Simulation summary

compound, symmetry, system, measured, functional, remark, result
FeCoGa(100) slab, I4mm, 7.1 Å film, -, BEEF-vdW, doubtful: it includes the strain energy of another functional's geometry, surface energy 2.01 J/m2
Ca3Ag2Zn(101) slab, P4/mmm, 13.8 Å film, -, r²SCAN+SOC, -, theoretical band gap 0.00 eV
fergusonite GdNbO4, -, "In replacing Nb, 1 in 4", "GdNbO4 (C2/c): optical gap 4.93 eV (from a fit that allows for excitons, at an unstated temperature, by diffuse reflectance, on a powder)", r²SCANh, -, theoretical widest gap near the Fermi level 3.304 eV; net spin moment of the cell 26 μB; largest spin moment on one atom 6.951 μB
FrAlGe(100) slab, P4/nmm, 10.8 Å film, -, TASK, -, theoretical band gap 0.00 eV
FeRh4, I4/mmm, -, -, BEEF-vdW, not the ground state, density of states within about 0.2 eV of the Fermi level 1.387 states/eV per atom; spin polarisation near the Fermi level 0.71 %; largest spin moment on one atom 2.738 μB
AlCl3, R-3, -, -, rVV10, doubtful, hole mass (harmonic mean over directions) 2.006 m_e
LiAgC2, P-6m2, "(11-20) surface, 9.4 Å film", -, r2SCAN, -, ionization potential 6.01 eV
BaRh2GeP(100) slab, I4mm, 8.0 Å film, -, LDA, doubtful: it includes the strain energy of another functional's geometry, surface energy 1.37 J/m2
Mg2IrZn2(100) slab, C2/c, 9.1 Å film, -, r²SCAN-L, -, work function 2.76 eV
Zr2Pd2InSb, I-42d, "Ir replacing Pd, 1 in 8", -, HSE06, doubtful: it includes the strain energy of another functional's geometry, substitution energy 0.00 eV
Pd8Zn2Sb, C2/m, "(110) surface, 11.6 Å film", -, vdW-DF-cx, -, theoretical band gap 0.00 eV
zinc-blende GaSb, F-43m, "neutral antisite Ga on the Sb sublattice, 32-atom cell, Sb-rich", -, PBEsol, -, formation energy 1.33 eV
MgCdIn4O8, C2/m, "neutral O monovacancy (next to 1 Cd, 2 In and 1 Mg), 28-atom cell, from the pure elements", -, PBEsol, -, formation energy 3.28 eV
Mg2B(100) slab, C2/m, 10.8 Å film, -, HSE06, -, theoretical band gap 0.00 eV
LiZn2GaO4, I-42m, "Ag replacing Zn, 1 in 8", -, r2SCAN, -, lattice constant a 4.515 Å; lattice constant c 9.011 Å; mean distance from the doped site to its 4 nearest neighbours 2.187 Å; change in volume per atom 1.903 %
cubic perovskite BaSnO3, -, "As replacing Sn, 1 in 7", "undoped BaSnO3 (perovskite, Pm-3m): band gap 3.1 eV", HSE06, -, theoretical widest gap near the Fermi level 1.375 eV; theoretical gap between filled and empty levels 0.000 eV